DFT results

* MgZn2O3 (P21/m), Li substituting for Zn (site 2 of 2), 1 in 8: HSE06 calculated largest Eg near the Fermi energy 3.643 eV, calculated E_LUMO − E_HOMO 0.000 eV, net μ_spin per cell 1 μB, highest spin moment of any atom 0.194 μB [observed: MgZn2O3 (alloy, P63mc): band gap 3.99 eV (film, optical transmission)]
* chalcostibite copper antimony disulfide, Cr substitutional on Cu (CrCu), 1 of 8 replaced: HSE06 calculated largest Eg near the Fermi energy 0.826 eV, calculated E_LUMO − E_HOMO 0.826 eV, net μ_spin per cell 5 μB, highest spin moment of any atom 3.856 μB [observed: undoped CuSbS2 (Pnma): band gap 1.5 eV]
* C3Sc4 (#220): HSE06 calculated largest Eg near the Fermi energy 1.032 eV, calculated E_LUMO − E_HOMO 1.032 eV
* GeS2 (Fdd2), Ir substituting for Ge (site 1 of 2), 16.7% Ir: HSE06 calculated largest Eg near the Fermi energy 1.267 eV, calculated E_LUMO − E_HOMO 1.267 eV, net μ_spin per cell 1 μB, highest spin moment of any atom 0.417 μB [observed: undoped GeS2 (amorphous): optical gap 3.07 eV]